We ran DFT-HSE06 on LiOH in P4/nmm, No. 129 and found that its cell length a is 3.527 Å and its cell parameter along the c axis is 4.573 Å. Measurements on it find a = 3.549, c = 4.334 Å (tetragonal, single crystal, single-crystal neutron diffraction). When bixbyite Y₂O₃ is calculated with DFT-PBEsol, the cell length a is 10.547 Å. When it is measured, a = 10.6 Å. When pyrochlore La2Hf2O7 in Fd-3m is calculated with r2SCAN+D4, the cell length a is 10.753 Å. In experiments on it, a = 10.773 Å (cubic pyrochlore, 300 K, powder XRD Rietveld). We ran HSE06+D3 on Na2CdGe2S6 in Cc and found that its cell length a is 7.137 Å, its b-axis lattice constant is 12.497 Å, its cell parameter along the c axis is 11.410 Å and its β angle is 98.18 deg. When Co2B in I4/mcm is calculated with DFT-PBEsol, the cell length a is 4.903 Å and the cell parameter along the c axis is 4.187 Å. As measured, it has a = 5.015, c = 4.22 Å (tetragonal). We ran MS2 on Ni3Sn-type Al₃La in P6₃/mmc, No. 194 and found that its cell length a is 6.648 Å and its cell parameter along the c axis is 4.578 Å. Experimentally, it has a = 6.662, c = 4.609 Å (powder, X-ray diffraction). We ran PBE0 on CuGd₂O₄ in I4/mmm, No. 139 and found that its cell length a is 3.887 Å and its cell parameter along the c axis is 11.860 Å. Experimentally, CuGd2O4 (I4/mmm) has a = 3.89, c = 11.85 Å (tetragonal). We ran r2SCAN0 on IrSn2 in Fm-3m and found that its cell length a is 6.308 Å. Measurements on IrSn2 (Fm-3m) find a = 6.338 Å (fluorite type). We ran RPBE on Cs3Bi2Br9 in P-3m1 and found that its cell length a is 8.561 Å and its cell parameter along the c axis is 10.521 Å. As measured, Cs3Bi2Br9 (P-3m1) has a = 7.967, c = 9.842 Å (layered vacancy-ordered perovskite, 300 K, powder XRD). When AgHf in P4/nmm, No. 129 is calculated with DFT-PBEsol, the cell length a is 3.398 Å and the cell parameter along the c axis is 6.521 Å. When tetragonal LaC₂ is calculated with revTPSS, the cell length a is 3.924 Å and the cell parameter along the c axis is 6.591 Å. As measured, it has a = 3.94, c = 6.572 Å (body-centred tetragonal). When Cs3Sb2I9 in P-3m1 is calculated with vdW-DF3-opt2, the cell length a is 8.351 Å and the cell parameter along the c axis is 10.333 Å. When it is measured, a = 8.407, c = 10.399 Å (layered polymorph, 300 K, powder XRD). When Lu₅Si₃ in P6₃/mcm, No. 193 is calculated with r2SCAN+rVV10, the cell length a is 8.164 Å and the cell parameter along the c axis is 6.097 Å. Experiment gives it a = 8.2, c = 6.142 Å (diffraction). When Hg₃Tl₂S₄ in C2/c, No. 15 is calculated with DFT-PBEsol, the cell length a is 11.514 Å, the b-axis lattice constant is 6.683 Å, the cell parameter along the c axis is 12.973 Å and the β angle is 114.88 deg. We ran MS2 on tetragonal FeTe and found that its cell length a is 3.561 Å and its cell parameter along the c axis is 7.110 Å. In experiments on FeTe (P4/nmm), a = 3.827, c = 6.293 Å (295 K, powder X-ray diffraction). When Os₂Si₃ in Pbcn, No. 60 is calculated with vdW-DF3-opt2, the cell length a is 11.204 Å, the b-axis lattice constant is 9.001 Å and the cell parameter along the c axis is 5.610 Å. As measured, it has a = 11.094, b = 8.927, c = 5.551 Å (diffraction, on the paper's own axes). We ran revPBE+D3 on UAs₂ in P4/nmm, No. 129 and found that its cell length a is 3.896 Å and its cell parameter along the c axis is 7.868 Å. When UAs2 (P4/nmm) is measured, a = 3.95, c = 8.12 Å (Fe2As type, x-ray diffraction). When half-Heusler CoHfSb is calculated with OFR2, the cell length a is 6.000 Å. Measurements on it find a = 6.038 Å. When LuSi in Cmcm, No. 63 is calculated with vdW-DF2, the cell length a is 4.232 Å, the b-axis lattice constant is 10.434 Å and the cell parameter along the c axis is 3.822 Å. As measured, LuSi (Cmcm) has a = 4.15, c = 3.75 Å (on the paper's own axes). We ran AM05 on hexagonal Pr₂O₃ and found that its cell length a is 3.866 Å and its cell parameter along the c axis is 6.029 Å. In experiments on it, a = 3.85, c = 6 Å (A-type (hexagonal La2O3 type)). We ran revTPSS on calcite-type GaBO₃ and found that its cell length a is 4.601 Å and its cell parameter along the c axis is 14.258 Å. Experiment gives it a = 4.571, c = 14.192 Å (single crystal, 293 K, single-crystal X-ray diffraction). When alpha-Rh₂O₃ is calculated with B3LYP, the cell length a is 5.174 Å and the cell parameter along the c axis is 14.013 Å. As measured, it has a = 5.11, c = 13.82 Å (corundum type). We ran optB88-vdW on L21 SnMnPd₂ and found that its cell length a is 6.416 Å. Experiment gives it a = 6.383 Å (L2_1). When Nb₂Tl₄S₁₁ in P-1, No. 2 is calculated with rVV10, the cell length a is 7.787 Å, the b-axis lattice constant is 8.929 Å, the cell parameter along the c axis is 13.467 Å, the lattice angle α is 72.67 deg, the β angle is 88.79 deg and the interaxial angle gamma is 86.43 deg. When FeSi-type CrSi is calculated with AM05, the cell length a is 4.541 Å. In the lab, it shows a = 4.629 Å (B20 (FeSi type), X-ray diffraction). When ZrBa₂S₄ in I4/mmm, No. 139 is calculated with DFT-PBEsol, the cell length a is 4.926 Å and the cell parameter along the c axis is 15.571 Å. Experimentally, ZrBa2S4 (I4/mmm) has a = 4.854, c = 15.911 Å (single crystal, 100 K, single-crystal X-ray diffraction). We ran DFT-PBEsol on hcp Er and found that its cell length a is 3.517 Å and its cell parameter along the c axis is 5.452 Å. Experiment gives it a = 3.559, c = 5.585 Å (hcp, 297 K). When Magnéli phase V₅O₉ in P-1, No. 2 is calculated with B3LYP, the cell length a is 5.544 Å, the b-axis lattice constant is 6.991 Å, the cell parameter along the c axis is 8.492 Å, the lattice angle α is 70.79 deg, the β angle is 75.08 deg and the interaxial angle gamma is 72.18 deg. In the lab, it shows a = 5.467, b = 7.007 Å (X-ray diffraction, on the paper's own axes). We ran vdW-DF3-opt2 on ReO3-type ScF₃ and found that its cell length a is 4.036 Å. In the lab, ScF3 (Pm-3m) shows a = 4.013 Å (300 K, diffraction). We ran RPBE on Li2Pt3B in P4332 and found that its cell length a is 6.878 Å. Experiment gives Li2Pt3B (P4332) a = 6.755 Å. We ran DFT-r2SCAN on cubic ZrC and found that its cell length a is 4.710 Å. As measured, it has a = 4.7 Å. When Magnéli phase V₄O₇ is calculated with PBE+U, the cell length a is 5.608 Å, the b-axis lattice constant is 6.929 Å, the cell parameter along the c axis is 7.042 Å, the lattice angle α is 63.24 deg, the β angle is 71.45 deg and the interaxial angle gamma is 76.47 deg. As measured, it has a = 5.504 Å (four-circle X-ray diffraction, on the paper's own axes).